crystal  space group  method  V/N [A^3/atom]  expt.
MoWO3  R3c  r2SCAN meta-GGA  10.6  -
AgRu₅MoW  Amm2  DFT (PBEsol)  14.1  -
Cd₂Sr  Imma  MACE-MPA-0 (machine-learned potential)  30.0  volume 28.46 Å³/atom (diffraction)
NiZrGe  Pnma  DFT (PBEsol)  15.2  -